First-principles data

We ran optB86b-vdW on UAl3 (Pm-3m) and found that its average volume per atom is 19.3 Å³/atom. Experimentally, UAl3 (Pm-3m) has a volume of 19.23 Å³/atom (diffraction).

We ran optB86b-vdW on β-triniobium octabromide and found that its average volume per atom is 25.5 Å³/atom. When it is measured, the volume is 25.64 Å³/atom (diffraction).

We ran r²SCAN on rutile MnF2 (P42/mnm) and found that its average volume per atom is 13.0 Å³/atom. As measured, it has a volume of 13.11 Å³/atom (diffraction).

When SmNbO4 (samarium niobate) (C2/c) is calculated with r2SCAN+rVV10, the average volume per atom is 12.8 Å³/atom.

We ran revPBE+D3 on Ce7 Ni3 (P63mc) (remark: it relaxed far from the starting structure) and found that its average volume per atom is 21.8 Å³/atom.

We ran LAK on B11 TiAu (P4/nmm) and found that its average volume per atom is 17.6 Å³/atom. As measured, TiAu (Pm-3m) has a volume of 17.23 Å³/atom (diffraction).

We ran revPBE on B2 HfCo (Pm-3m) and found that its average volume per atom is 16.2 Å³/atom. Experimentally, it has a volume of 15.84 Å³/atom (diffraction).

When Li2 Mo1 O6 Te1 (P21/c) is calculated with PBE0, the average volume per atom is 12.3 Å³/atom. Measurements on it find a volume of 12.17 Å³/atom (293 K, diffraction).

We ran HSE06 on Ba1 Hg1 S2 (Pmc21) and found that its average volume per atom is 28.5 Å³/atom. When it is measured, the volume is 27.86 Å³/atom (296 K, diffraction).

We ran optB88-vdW on α-beryllium sulphate and found that its average volume per atom is 11.5 Å³/atom. Experimentally, it has a volume of 11.59 Å³/atom (diffraction).

We ran r2SCAN+D4 on chalcopyrite silver aluminium selenide and found that its average volume per atom is 24.3 Å³/atom. Measurements on AgAlSe2 (I-42d) find a volume of 23.83 Å³/atom (diffraction).

When ScCl3 (scandium(III) chloride) (R-3) is calculated with r²SCAN, the average volume per atom is 27.6 Å³/atom. As measured, it has a volume of 26.11 Å³/atom (293 K, diffraction).

When PrAs (praseodymium arsenide) (Fm-3m) is calculated with revTPSS, the average volume per atom is 27.6 Å³/atom. Experiment gives PrAs (Fm-3m) a volume of 26.96 Å³/atom (diffraction).

When K1 O6 Te2 Y1 (Pnma) is calculated with rVV10, the average volume per atom is 17.5 Å³/atom. As measured, it has a volume of 17.39 Å³/atom (298 K, diffraction).

We ran B3LYP on Ga3 Sc5 (P63/mcm) and found that its average volume per atom is 21.8 Å³/atom.

When cristobalite-like boron phosphate is calculated with r2SCAN+D3, the average volume per atom is 10.3 Å³/atom. As measured, it has a volume of 10.38 Å³/atom (diffraction).